Na3CdO5P (Pna21) was studied in DFT (r2SCAN), where its density equals 3.77 g/cm³ and its cohesive energy equals 4.28 eV/atom. Within DFT-PBEsol, Li2NdTe2 (P-3m1) (remark: 4f moments left out) is found to have a magnetic moment of 0.00 μB/atom. Within PBE0, TlNaRb2F6 (Fm-3m) is found to have a formation energy of -2.54 eV/atom. Within DFT-PBE, Re2SrO8 (I4/m) is found to have a volume of 22.6 Å³/atom. Within DFT (r2SCAN), YLiSe2 (R-3m) is found to have a magnetic moment of 0.00 μB/atom. Within DFT (r2SCAN), BeKPO4 (P63) is found to have a calculated band gap of 6.19 eV. RaIBr (P-62m) was studied in r2SCAN+rVV10, where its magnetic moment equals 0.00 μB/atom. Within r2SCAN+rVV10, Ba3Ra2Br10 (Amm2) is found to have a volume of 34.7 Å³/atom. VRbO3 (Pbcm) was studied in DFT (r2SCAN), where its density equals 3.56 g/cm³, its energy above competing phases equals -20 meV/atom and its cohesive energy equals 5.33 eV/atom. CdHgSe2 (C2/c) was studied in r2SCAN+rVV10, averaged at 300 K, where its mean hole mass equals 0.90 mₑ. Within r2SCAN+U, Ni13Li5O18 (I41/amd) (remark: the magnetic order is undecided) is found to have a magnetic moment of 0.21 μB/atom. ZrLu2O3F4 (C2) was studied in hybrid DFT (HSE06), where its calculated least direct gap equals 6.75 eV. Within r2SCAN+U, Ba2CoMoO6 (Fm-3m) is found to have a volume of 13.3 Å³/atom. Experimentally, it has a volume of 13.22 Å³/atom (diffraction). Within r2SCAN with spin-orbit coupling, IrPSe (P213) is found to have a valley splitting of the valence edge in r2SCAN of 0.000 meV. Within hybrid DFT (HSE06), BaI2 (Fm-3m) is found to have a calculated band gap of 4.48 eV. 1T-PtTe2 was studied in r2SCAN+D4, where its magnetic moment equals 0.00 μB/atom.